First-principles data

[r²SCAN] AlB₂N₂P (space group I4̄m2): volume per atom = 9 Å³ per atom
[HSE06] lithium indium ditelluride (space group P3̄m1): volume per atom = 27 Å³ per atom
[B3LYP] CsIrS₂ (space group P6₃/mmc): volume per atom = 24 Å³ per atom
[PET-MAD-S 1.6 (machine-learned potential)] Ge₃Sn₃Se₂Te₄ (space group C2/m): volume per atom = 29 Å³ per atom
[HSE06+D3(BJ)] VNICl₃ (space group P1̄): volume per atom = 25 Å³ per atom
[PET-MAD-S 1.6+D3(BJ) (machine-learned potential)] Mg2Ga2Se5 (space group P-3m1): volume per atom = 23 Å³ per atom
[r²SCAN] Mg2Ga3 (space group R-3m): volume per atom = 19 Å³ per atom
[r²SCAN] CsGaAsH (space group P3m1): volume per atom = 25 Å³ per atom
[N12] YAgTe₂ (space group P2₁2₁2₁): volume per atom = 28 Å³ per atom
[r²SCAN] Rh₂PtNiAl₄ (space group R3̄m): volume per atom = 13 Å³ per atom
[r²SCAN] ZrNiSi (space group P63mc): volume per atom = 15 Å³ per atom
[r²SCAN] La₆SbPSe₄ (space group C2/m): volume per atom = 30 Å³ per atom
[AM05] CuZn₂GaTe₄ (space group I4̄2m): volume per atom = 28 Å³ per atom
[PBEsol] InGa2AsP2 (space group I-4m2): volume per atom = 23 Å³ per atom
[r²SCAN] NbPd (space group P4/mmm): volume per atom = 16 Å³ per atom
[PBEsol] B1 hafnium(III) nitride, +1.2% uniaxial deformation along [111]: volume per atom = 11 Å³ per atom; vs experimental value: unstrained HfN (Fm-3m): volume = 11.53 Å³/atom (diffraction)